Computed values

Compound & Space group & Case & experimental value & Theory & Remark & Result \\
\hline
ordered TiS$_{1.5}$Te$_{0.5}$ & P3m1 & - & - & DFT (LDA) & - & average volume per atom 19.6 A^3/atom \\
GeSb$_2$SeTe$_3$ & R3m & - & - & rev-vdW-DF2 & - & computed band-gap energy 0.28 eV \\
ScAlTa$_2$O$_8$ & Imm2 & - & - & DFT-PBE & - & computed max. energy gap near E$_F$ 2.728 eV; computed E$_{LUMO}$ − E$_{HOMO}$ 2.728 eV \\
LaIrP & I41md & (110) surface, 8.7 Å film & - & optB88-vdW & - & vacuum work function 3.73 eV \\
boron trioxide & R$\bar{3}$c & two-dimensional structure, number of layers: 3 & - & HSE06@PBE & - & computed minimum vertical band gap 7.239 eV \\
RuIr & P-6m2 & - & - & DFT-PBEsol & - & formation energy per atom -0.03 eV/atom \\
Sb4Se3SI4 & Pm & - & - & DFT-PBEsol & - & formation energy per atom -0.41 eV/atom \\
rock salt scandium nitride & Fm$\bar{3}$m & - & - & vdW-DF2 & - & shear modulus (VRH average) 139.8 GPa; Hill-averaged Young's modulus 331.8 GPa; elastic stiffness constant C$_{11}$ 332.0 GPa; elastic stiffness constant C$_{12}$ 98.71 GPa; elastic stiffness constant C$_{44}$ 157.8 GPa; Poisson's ratio (Voigt–Reuss–Hill average) 0.187 \\
ordered WS$_{0.75}$Se$_{1.25}$ & P3m1 & neutral Se$_\text{W}$ (site 1 of 4), supercell of 36 atoms & - & PBE+rVV10L & doubtful & total magnetic moment per cell 0.125 μB; largest local magnetic moment (spin contribution) 0.041 μB \\
Ru$_4$Co$_3$ & R$\bar{3}$m & - & - & DFT-PBEsol & - & electronic density of states near the Fermi level (within about 0.2 eV) 1.388 states/eV per atom; spin polarization near the Fermi level -2.65 %; largest local magnetic moment (spin contribution) 0.918 μB \\
Nb2CAs MAX phase & P63/mmc & B substituting for C, 12.5% B & - & DFT-PBEsol & - & electronic density of states near the Fermi level (within about 0.4 eV) 0.338 states/eV per atom \\
Sb$_2$STe$_2$ & R3m & two-dimensional structure, 1-layer-thick film & - & BLYP & - & computed band-gap energy 0.90 eV \\
ordered TiPtGe$_{0.5}$Si$_{0.5}$ & R3m & - & - & PW91 & - & effective mass of electrons 0.54 m_0 \\
Mn$_2$Co$_3$Ni$_3$ & P$\bar{4}$m2 & - & - & DFT-r2SCAN & doubtful: it includes the strain energy of another functional's geometry & formation energy per atom -0.08 eV/atom \\
ZrMo2WTe8 & Pm & - & - & r2SCAN+SOC & doubtful: it includes the strain energy of another functional's geometry & formation energy per atom -0.32 eV/atom \\
Sn3S2Se4 & Cm & sheet, 2 layers & - & r2SCAN+rVV10 & doubtful & effective mass of electrons 0.33 m_0 \\
CoPtNi & Imm2 & (010) surface, 5.4 Å film & - & PET-OMat-S (machine-learned potential) & - & surface energy σ 2.28 J m-2 \\
ordered HgS$_{0.5}$Se$_{0.5}$ & P3m1 & Bi$_\text{S}$ (site 1 of 2), sublattice concentration 1/8 & - & DFT-r2SCAN & - & energy of substitution 1.67 eV \\
MoSeTe & P6$_3$mc & two-dimensional structure, number of layers: 2 & - & rev-vdW-DF2 & - & mean NN distance 2.611 Å; thickness excluding van der Waals radii 10.31 Å; average interlayer spacing 6.818 Å \\
rhombohedral Bi2Te3 & R-3m & sheet, 1 layer & Bi2Te3 (rhombohedral tetradymite, R-3m): band gap = 0.14 eV (film, 10 layers, 300 K, ARPES) & HSE06@PBE & - & computed band-gap energy 1.45 eV \\
SiGe & P3m1 & - & Si0.5Ge0.5 (alloy, amorphous): optical gap = 1.43 eV (film, hydrogenated a-Si,Ge:H, about 50 at.% Ge, magnetron sputtered, Tauc plot) & GFN1-xTB (tight binding) & - & computed max. energy gap near E$_F$ 0.452 eV; computed E$_{LUMO}$ − E$_{HOMO}$ 0.452 eV \\
B1 barium telluride & - & (110) facet, 12.3 Å thick & BaTe (cubic, Fm-3m): electron affinity = 1.43 eV (298 K) & DFT-HSE06 & - & conduction band minimum below the vacuum level 2.36 eV \\
NbMoSe4 & Pmmn & sheet, 4 layers & - & PBE+D3(BJ) & - & electronic density of states near the Fermi level (within about 0.2 eV) 0.588 states/eV per atom \\
HfCd & P4/nmm & - & - & PET-MAD-S 1.6 (machine-learned potential) & - & formation energy per atom -0.10 eV/atom \\
Si$_2$GeN$_4$ & P2$_1$/m & O$_\text{N}$ (site 3 of 4), sublattice concentration 1/16 & - & PBE+D3(BJ) & doubtful: it includes the strain energy of another functional's geometry & energy of substitution 0.08 eV \\
Na$_4$RuIrO$_6$ & C2 & - & - & DFT-PBE & doubtful: the gap is so narrow that the bands may be inverted & hole effective mass (harmonic mean over directions) 2.116 m_0 \\
LuScTa$_2$O$_8$ & C2 & neutral V$_\text{Ta}$ (site 2 of 2), supercell of 24 atoms & - & vdW-DF-cx & - & computed max. energy gap near E$_F$ 3.200 eV; computed E$_{LUMO}$ − E$_{HOMO}$ 0.000 eV \\
ordered Ga$_{0.5}$Al$_{0.5}$N & Pmn2$_1$ & - & - & PET-OMat-S (machine-learned potential) & - & formation energy per atom -0.99 eV/atom \\
AgNiAl & I4mm & (110) facet, 4.2 Å thick & - & SevenNet-0 (machine-learned potential) & - & surface energy σ 1.42 J m-2 \\
PdTa2N3Br3 & Cm & sheet, 1 layer & - & PBE+D3(BJ) & - & mean NN distance 2.141 Å; thickness excluding van der Waals radii 3.336 Å; lattice parameter a 3.240 Å; cell length b 17.70 Å \\
ZnSnN2 & R3m & (11-20) surface, 3.4 Å film & - & DFT (LDA) & - & surface energy σ 1.42 J m-2 \\
Cr$_2$TiS$_4$ & C2/m & (001) facet, 10.6 Å thick & - & MACE-MPA-0 (machine-learned potential) & - & surface energy σ 0.29 J m-2 \\